{"formula": "MgSc2Zr", "sg": "#123", "xc": "LDA", "remark": "without LO-TO splitting", "maximum zone-center phonon frequency (no LO-TO splitting) [1/cm]": 248}
{"formula": "CaMg5Se6", "sg": "C2/m", "case": "-0.5% biaxial strain in the (100) plane", "xc": "r²SCAN", "remark": "without LO-TO splitting", "maximum zone-center phonon frequency (no LO-TO splitting) [1/cm]": 320}
{"formula": "ordered Cd0.4Zn0.6S0.4Se0.6", "sg": "#160", "case": "biaxially strained by +2% in the (11-20) plane, cell otherwise fixed", "xc": "r²SCAN", "remark": "without LO-TO splitting", "maximum zone-center phonon frequency (no LO-TO splitting) [1/cm]": 306}
{"formula": "Ca4SSe3", "sg": "Cmmm", "case": "-2.4% biaxial strain in the (001) plane", "xc": "GGA-PBEsol", "remark": "without LO-TO splitting", "maximum zone-center phonon frequency (no LO-TO splitting) [1/cm]": 275}
{"formula": "Mg2Cd4Se5Te", "sg": "#156", "xc": "r²SCAN", "remark": "without LO-TO splitting", "maximum zone-center phonon frequency (no LO-TO splitting) [1/cm]": 299}
{"formula": "YCuS2", "sg": "P3m1", "case": "on the lattice of YCuSe2", "xc": "r²SCAN", "remark": "without LO-TO splitting", "maximum zone-center phonon frequency (no LO-TO splitting) [1/cm]": 281}
{"formula": "Hf2Mo", "sg": "#164", "xc": "GGA-PBEsol", "remark": "without LO-TO splitting", "maximum zone-center phonon frequency (no LO-TO splitting) [1/cm]": 168}
{"formula": "C6H4ClNO2", "sg": "#1", "case": "at 3 GPa", "xc": "r2SCAN+D3(BJ)", "remark": "without LO-TO splitting", "maximum zone-center phonon frequency (no LO-TO splitting) [1/cm]": 3243}
{"formula": "ZrSn2Ga", "sg": "#139", "xc": "HSEsol", "remark": "without LO-TO splitting", "maximum zone-center phonon frequency (no LO-TO splitting) [1/cm]": 157}
{"formula": "HfPd6Zn", "sg": "#123", "case": "biaxially strained by +0.75% in the (001) plane", "xc": "r²SCAN", "remark": "without LO-TO splitting", "maximum zone-center phonon frequency (no LO-TO splitting) [1/cm]": 208}
{"formula": "SrLi2PtPb", "sg": "I4mm", "xc": "GGA-PBEsol", "remark": "without LO-TO splitting", "maximum zone-center phonon frequency (no LO-TO splitting) [1/cm]": 359}
{"formula": "BaHfBi2O8", "sg": "#12", "xc": "MACE-MPA-0 (machine-learned potential)", "remark": "without LO-TO splitting", "maximum zone-center phonon frequency (no LO-TO splitting) [1/cm]": 638}
{"formula": "Au3TaSeTe3", "sg": "R3m", "xc": "MACE-MPA-0 (machine-learned potential)", "remark": "without LO-TO splitting", "maximum zone-center phonon frequency (no LO-TO splitting) [1/cm]": 223}
{"formula": "Hf2Ge", "sg": "#140", "case": "strained +1.5% in shear between [001] and [110]", "xc": "PET-OMAD-S (machine-learned potential)", "remark": "without LO-TO splitting", "maximum zone-center phonon frequency (no LO-TO splitting) [1/cm]": 227}
{"formula": "NbW3MoC5", "sg": "P3m1", "xc": "GGA-PBEsol", "remark": "without LO-TO splitting", "maximum zone-center phonon frequency (no LO-TO splitting) [1/cm]": 738}
{"formula": "YAl2N3", "sg": "#44", "xc": "GGA-PBEsol", "remark": "without LO-TO splitting", "maximum zone-center phonon frequency (no LO-TO splitting) [1/cm]": 693}
{"formula": "zirconium dialuminide (ZrAl2)", "sg": "#191", "case": "-3% [1-100] uniaxial strain", "xc": "HSEsol", "remark": "without LO-TO splitting", "maximum zone-center phonon frequency (no LO-TO splitting) [1/cm]": 450}
{"formula": "ScNi2Si2", "sg": "#139", "xc": "PET-OMAD-S (machine-learned potential)", "remark": "without LO-TO splitting", "maximum zone-center phonon frequency (no LO-TO splitting) [1/cm]": 478}
{"formula": "IrPdCuAl", "sg": "#216", "xc": "GGA-PBEsol", "remark": "without LO-TO splitting", "maximum zone-center phonon frequency (no LO-TO splitting) [1/cm]": 299}
{"formula": "ScNb2Mn3", "sg": "#123", "case": "at 8 GPa", "xc": "HSE12s", "remark": "doubtful: the cells may be in different spin or electronic states, so their differences needn't come from the stated change; without LO-TO splitting", "maximum zone-center phonon frequency (no LO-TO splitting) [1/cm]": 250}
{"formula": "ordered Zr2Si0.5Sn0.5", "sg": "#97", "xc": "GGA-PBEsol", "remark": "without LO-TO splitting", "maximum zone-center phonon frequency (no LO-TO splitting) [1/cm]": 330}
{"formula": "Sr2CdBr6", "sg": "P-31m", "case": "at 1.5 GPa", "xc": "rVV10", "remark": "without LO-TO splitting", "maximum zone-center phonon frequency (no LO-TO splitting) [1/cm]": 165}
{"formula": "CaZnGe", "sg": "#129", "xc": "HSE", "remark": "without LO-TO splitting", "maximum zone-center phonon frequency (no LO-TO splitting) [1/cm]": 206}
{"formula": "2H-germanium", "case": "biaxially strained by +1.2% in the (11-20) plane", "experiment": "unstrained Ge (4-layer polytype, P63/mmc): highest zone-centre phonon 299 cm⁻¹ (powder, Raman)", "xc": "GFN1-xTB (tight binding)", "remark": "without LO-TO splitting", "maximum zone-center phonon frequency (no LO-TO splitting) [1/cm]": 230}